Computed values

1. CoRuSi (space group F-43m): PET-OMat-S (machine-learned potential) enthalpy of formation -0.02 eV/atom
2. Nb<sub>2</sub>ZrC<sub>3</sub> (space group P-3m1): PBEsol atomic volume 11.5 A^3/atom
3. cubic Laves phase Ir<sub>2</sub>Ca: PBEsol electronic density of states near the Fermi level (within about 0.2 eV) 0.949 states/eV per atom, direction-averaged Drude plasma frequency 3.605 eV, orientationally averaged ρλ figure of merit 11.85 10⁻¹⁶ Ω m²
4. Mg3PbSe4 (space group Pm-3m): PET-OMat-S (machine-learned potential) bulk modulus B<sub>0</sub> 57 GPa
5. Na<sub>8</sub>S<sub>3</sub>O (space group Pm-3m): PBEsol static ε<sub>r</sub> 8.3
6. NaSn (space group P4/mmm): PET-OMAD-S (machine-learned potential) (remark: without LO-TO splitting) highest phonon wavenumber at q = 0 (without LO–TO splitting) 169 cm^-1
7. BaS<sub>3</sub> (space group P-42<sub>1</sub>m), (110) biaxial strain, ε = -3%: PBEsol bulk modulus B<sub>0</sub> 51 GPa
8. GaP: PBE+D3(BJ) atomic volume 20.7 A^3/atom [experiment: volume = 20.24 Å³/atom (diffraction)]
9. A15 Nb3Sn (space group Pm-3n), +1% biaxial strain in the (001) plane: r2SCAN atomic volume 18.8 A^3/atom [experiment: unstrained Nb3Sn (Pm-3n): volume = 18.64 Å³/atom (diffraction)]
10. NbCsF<sub>6</sub> (space group R-3): PBEsol (remark: without LO-TO splitting) highest phonon wavenumber at q = 0 (without LO–TO splitting) 658 cm^-1
11. zinc-blende BeTe: GFN1-xTB (tight binding) atomic volume 21.4 A^3/atom
12. LiI (space group P6<sub>3</sub>/mmc): PBEsol+SOC (remark: doubtful: it includes the strain energy of another functional's geometry) E − E<sub>rocksalt</sub> -0.78 meV per atom
13. ordered Mg<sub>0.75</sub>Cd<sub>0.25</sub>Se (space group P-43m): mBJ direction-averaged hole mass m<sub>h</sub> (harmonic mean) 0.613 mₑ
14. AuScGe (space group P6<sub>3</sub>mc), (0001) biaxial strain, ε = -3%: AM05 (remark: doubtful) electronic density of states near the Fermi level (within about 0.2 eV) 0.189 states/eV per atom
15. AlB2-type ScB<sub>2</sub>, (10-10) biaxial strain, ε = -1.6%: PBEsol (remark: without LO-TO splitting) highest phonon wavenumber at q = 0 (without LO–TO splitting) 819 cm^-1
16. marcasite FeS<sub>2</sub>: PET-OMAD-S (machine-learned potential) (remark: without LO-TO splitting) highest phonon wavenumber at q = 0 (without LO–TO splitting) 459 cm^-1 [experiment: highest zone-centre phonon = 455 cm⁻¹ (Raman scattering)]
17. zinc-blende InP (space group F-43m), -0.75% biaxial strain in the (001) plane: PBEsol computed lowest direct bandgap 0.575 eV [experiment: unstrained InP (F-43m): band gap = 1.3 eV (300 K)]
18. IrAl<sub>2</sub>Nb (space group P4/mmm): LDA atomic volume 14.7 A^3/atom
19. LiKSe (space group P4/nmm), keeping the KLiTe lattice: HSE06 computed energy band gap 2.75 eV
20. zinc-blende MgSe (space group F-43m): revTPSS enthalpy of formation -1.32 eV/atom [experiment: MgSe (NaCl type (B1), Fm-3m): formation enthalpy = -272 kJ/mol, or -1.41 eV/atom (298 K)]
21. ε-ZrH2 (space group I4/mmm), at 10 GPa: PBEsol (remark: doubtful) isotropic shear modulus μ (Hill approximation) 41.34 GPa, polycrystalline Young's modulus (Hill) 115.1 GPa, second-order elastic constant C<sub>44</sub> 43.30 GPa, Voigt-Reuss-Hill Poisson ratio ν<sub>VRH</sub> 0.392, isotropic aggregate V<sub>P</sub> 6.150 km/s, transverse sound velocity v<sub>t</sub> of the polycrystalline aggregate 2.590 km/s
22. CaO: PBEsol electron effective mass m* 0.55 mₑ [experiment: CaO (phase not stated): electron mass = 0.68 m_e (700 to 800 K, polaron, Hall mobility)]
23. SnSi<sub>5</sub> (space group I-4m2): SCAN atomic volume 22.2 A^3/atom
24. SnBiAu<sub>2</sub> (space group P-6m2): MACE-MPA-0 (machine-learned potential) atomic volume 25.2 A^3/atom
25. RhAg (space group P3m1): PBEsol electronic density of states near the Fermi level (within about 0.2 eV) 1.064 states/eV per atom, average band velocity magnitude at E<sub>F</sub> 3.387 10⁵ m/s, direction-averaged Drude plasma frequency 5.549 eV, in-plane Drude plasma frequency 6.016 eV, unscreened plasma frequency along c 4.470 eV, orientationally averaged ρλ figure of merit 8.159 10⁻¹⁶ Ω m²
26. antifluorite Mg<sub>2</sub>Ge (space group Fm-3m), at 3 gigapascals: PBE (remark: doubtful: the gap is so narrow that the bands may be crossed or inverted) computed lowest direct bandgap 1.266 eV [experiment: Mg2Ge (Fm-3m) at ambient pressure: smallest direct gap = 1.64 eV]
27. WMoSi4 (space group P4/mmm): PET-OMAD-S (machine-learned potential) second-order elastic constant C<sub>44</sub> 163.7 GPa, Voigt-Reuss-Hill Poisson ratio ν<sub>VRH</sub> 0.188, isotropic aggregate V<sub>P</sub> 7.231 km/s, transverse sound velocity v<sub>t</sub> of the polycrystalline aggregate 4.482 km/s, θ<sub>D</sub>^el 620.6 K
28. Al (space group I4/mmm): r2SCAN computed energy band gap 0.00 eV [experiment: Al (Fm-3m): band gap = 0 eV (a metal, no gap)]
29. InAl2PAs2 (space group I-4m2): LDA second-order elastic constant C<sub>13</sub> 56.18 GPa, second-order elastic constant C<sub>33</sub> 105.3 GPa, second-order elastic constant C<sub>44</sub> 49.08 GPa, Voigt-Reuss-Hill Poisson ratio ν<sub>VRH</sub> 0.278, Vickers hardness (empirical model) 5.800 GPa, isotropic aggregate V<sub>P</sub> 5.459 km/s
30. chalcopyrite InLiTe<sub>2</sub>: LDA enthalpy of formation -0.59 eV/atom
31. AlGa<sub>2</sub>ScN<sub>4</sub> (space group P-4m2): PET-OMat-S (machine-learned potential) enthalpy of formation -0.99 eV/atom
32. cubic BAs (space group F-43m), +1.2% [111] uniaxial strain: PET-MAD-S 1.6 (machine-learned potential) lowest Γ-point phonon frequency excluding acoustic modes (imaginary reported as negative) 661.2 cm^-1, direction-averaged lattice contribution to the thermal conductivity at 300 K 1194 W/m·K, phonon thermal conductivity perpendicular to the c-axis at 300 K 1195 W/m·K, lattice thermal conductivity κ<sub>L</sub> along c at 300 K 1192 W/m·K, isotopically pure lattice thermal conductivity κ<sub>pure</sub> at 300 K, averaged over x, y and z 1365 W/m·K [experiment: unstrained BAs (zincblende, F-43m): thermal conductivity = 1200 W/(m K) (single crystal, two-step CVT growth), thermal conductivity = 1180 W/(m K) (single crystal, 298 K, isotopically pure 11B, highest of many spots, time-domain thermoreflectance), thermal conductivity = 1260 W/(m K) (single crystal, 298 K, isotopically pure 10B, highest of many spots, time-domain thermoreflectance)]